DFT results

CoAgCu$_{2}$ (space group Pmm2, No. 25)
functional: LDA
density of states within about 0.2 eV of the Fermi level: 0.890 states/eV per atom
mean Fermi velocity: 2.922 10⁵ m/s
spin polarisation near the Fermi level: -60.80 %
largest spin moment on one atom: 1.438 μB

K$_{2}$FeF$_{5}$ (space group C2/m, No. 12)
functional: PBE+U
magnetic moment: 0.00 μB per atom

Zn2SeTe (space group P3m1), -2.4% uniaxial strain along [0001]
functional: r2SCAN
electron effective mass: 0.14 electron masses

NbTaN$_{2}$ (space group P$\bar{6}$m2, No. 187)
functional: PET-OMat-S (machine-learned potential)
volume: 11.0 Å³ per atom

In4Ga2P5As (space group Pm), -1% biaxial strain in the (100) plane
functional: PBE
calculated band gap: 0.34 eV

Al$_{2}$PAs (space group R3m, No. 160)
functional: PBE
lattice constant a: 3.971 Å
lattice constant c: 19.46 Å
density: 2.995 g/cm³
mean distance to the nearest neighbour: 2.410 Å
shortest distance from As to its first shell of neighbours: 2.452 Å
longest distance from As to its first shell of neighbours: 2.478 Å

wurtzite CdTe (space group P63mc)
functional: SevenNet-0 (machine-learned potential)
volume: 36.4 Å³ per atom
observed: CdTe (F-43m): volume 34.01 Å³/atom (diffraction)

MoP (space group P6$_{3}$/mmc, No. 194)
functional: PBE
remark: doubtful: it includes the strain energy of another functional's geometry
formation energy: -0.57 eV per atom

SnSi$_{11}$ (space group C222, No. 21), at 6 GPa
functional: r2SCAN
density of states within about 0.4 eV of the Fermi level: 0.331 states/eV per atom

KNaMnF$_{6}$ (space group P321, No. 150)
functional: PBE+U
lattice constant a: 9.461 Å
lattice constant c: 5.761 Å

WTiMo2Se8 (space group Pmm2)
functional: r2SCAN+rVV10
density of states within about 0.4 eV of the Fermi level: 0.302 states/eV per atom

PbNb$_{2}$O$_{6}$ (space group R3, No. 146)
functional: r2SCAN
remark: doubtful: it includes the strain energy of another functional's geometry
formation energy: -2.63 eV per atom